Calculated properties

Q: What does r2SCAN meta-GGA give for TiSi₄TaC₆ (space group P3m1, no. 156) (+2.4% biaxial strain in the (10-10) plane, other dimensions held) (remark: doubtful)?
A: The resistivity ρ at 300 K is 182 micro-ohm cm.

Task: estimate the r2SCAN meta-GGA result for Al₂CuPS₂ (space group I4̄m2, no. 119).
Answer: minimum optical phonon frequency ω_min at the Γ point (imaginary modes negative) 88.77 cm-1, direction-averaged lattice contribution to the thermal conductivity at 300 K 10.77 W/mK, κ_ph(300 K) perpendicular to the c axis 12.81 W/mK and Tr(κ_L)/3 at 300 K with zero isotopic mass variance 10.82 W/mK

Task: estimate the HSE06 hybrid DFT result for BaBiAsO6 (space group P312) (on the lattice of SrBiAsO6).
Answer: theoretical lowest direct band-gap energy E_dir 3.399 eV

Task: estimate the GGA-PBEsol result for RhPdCuAl (space group F-43m).
Answer: near-Fermi-level density of states (DOS, window half-width ≈ 0.2 eV) 0.281 states/eV per atom and average Fermi velocity 6.220 10⁵ m/s

Q: What does GGA-PBEsol give for Ca₃PbS₄ (calcium lead sulfide) (space group P4/mmm, no. 123) (at 6 GPa) (remark: doubtful)?
A: The static relative permittivity is 18.

Task: estimate the r2SCAN meta-GGA result for Pr₂LiO₃H (space group Immm, no. 71).
Answer: maximum site-projected spin moment 1.902 Bohr magnetons

Task: estimate the GGA-PBEsol result for the Ti-Ir-Cu compound TiIrCu (space group Cmcm, no. 63) (at 5 GPa).
Answer: largest Cu–ligand distance in the first coordination shell 3.176 Å and ΔV/V_0 -2.318 %

As measured, unstrained Mg2SiO4 (spinel, Fd-3m) has a highest zone-centre phonon of 837 cm⁻¹ (powder, micro-Raman).
Q: What does GGA-PBEsol give for Mg₂SiO₄ (space group P3̄m1, no. 164) (+1% biaxial strain in the (0001) plane) (remark: without LO-TO splitting)?
A: The highest optical phonon frequency at Γ is 953 cm-1.

Q: What does HSE06 hybrid DFT give for Cs₄OBrI (space group I4mm, no. 107)?
A: The theoretical band gap is 1.9 eV.

Task: estimate the HSE06 hybrid DFT result for TaNi2Ge3 (space group P4/mmm).
Answer: theoretical band gap 0.0 eV

Q: What does HSE06+D3(BJ) give for Bi₂S₂Te (space group C2/m, no. 12)?
A: The minimum optical phonon frequency ω_min at the Γ point (imaginary modes negative) is 48.12 cm-1.

Measurements on BN (hexagonal (h-BN), P63/mmc) find a smallest direct gap of 6.4 eV (film, 300 K, photocurrent spectroscopy).
Q: What does HSE06 hybrid DFT give for BN (space group F-43m) (+1.2% uniaxial strain along [001])?
A: The theoretical lowest direct band-gap energy E_dir is 10.53 eV, the E_strained − E_unstrained is 2.016 meV per atom and the tension-positive uniaxial stress is 9.293 GPa.

Task: estimate the MACE-MPA-0 (machine-learned potential) result for Y3PtZn2 (space group P4/mmm).
Answer: G_Hill 32.44 GPa, VRH-averaged elastic modulus E 83.88 GPa, elastic constant C11 108.9 GPa, elastic constant C12 54.13 GPa, elastic constant C13 49.94 GPa and elastic constant C33 87.11 GPa

Task: estimate the HSE06 hybrid DFT result for ZnTeO₄ (space group P2/c, no. 13) (at 12 GPa).
Answer: largest Zn–ligand distance in the first coordination shell 2.083 Å and ΔV/V_0 -7.037 %

Q: What does GGA-PBEsol give for the Ti-Pd compound Ti₃Pd₅ (space group P4/mmm, no. 123) (+3% biaxial strain in the (001) plane) (remark: without LO-TO splitting)?
A: The highest optical phonon frequency at Γ is 262 cm-1.

Task: estimate the HSE06 hybrid DFT result for CaZnGa₂Si (calcium zinc gallium silicide) (space group Imm2, no. 44) (remark: doubtful: it includes the strain energy of another functional's geometry).
Answer: formation energy -0.3 eV atom⁻¹

Q: What does r2SCAN meta-GGA give for the Mg-La-Zn-In compound MgLaZn₂In (space group I4̄m2, no. 119)?
A: The basal-plane resistivity due to electron-phonon scattering at 300 K is 21.83 micro-ohm cm, the c-axis ρ_e-ph at 300 K is 22.28 micro-ohm cm, the λ_ep is 0.363 and the electron mean free path (EMFP) at 300 K is 8.005 nm.

Task: estimate the PET-OMat-S (machine-learned potential) result for Al₄BAs₃Bi₂ (space group R3m, no. 160) (remark: without LO-TO splitting).
Answer: highest optical phonon frequency at Γ 574 cm-1

Task: estimate the revTPSS result for Y₂HfO₃ (yttrium hafnium oxide) (space group I4/mmm, no. 139).
Answer: formation energy -2.6 eV atom⁻¹

Task: estimate the r2SCAN meta-GGA result for AlBeSiPN₂ (space group Cc, no. 9).
Answer: formation energy -0.9 eV atom⁻¹

Q: What does DFT-LDA give for CrBiO₄ (chromium bismuth oxide) (space group C2/c, no. 15)?
A: The total magnetic moment per atom is 0.2 Bohr magnetons per atom.

Task: estimate the r2SCAN+D3(BJ) result for HfSSe (space group P3m1, no. 156) (+2% biaxial strain in the (0001) plane, other dimensions held) (remark: without LO-TO splitting).
Answer: highest optical phonon frequency at Γ 310 cm-1

Q: What does r2SCAN meta-GGA give for the Hf-Ti-Pd-W compound HfTiPd₂W₂ (space group Imm2, no. 44)?
A: The lattice parameter a is 5.046 Å, the length of lattice vector b is 5.205 Å, the c-axis length is 7.778 Å, the theoretical density is 13.12 g/cm^3, the nearest-neighbor distance averaged over all atoms is 2.683 Å and the minimum first-shell coordination distance d_min of Hf is 3.012 Å.

Q: What does GGA-PBEsol give for Ga2Al2As3Bi (space group R3m) (remark: doubtful)?
A: The κ_L,c(300 K) is 3.967 W/mK.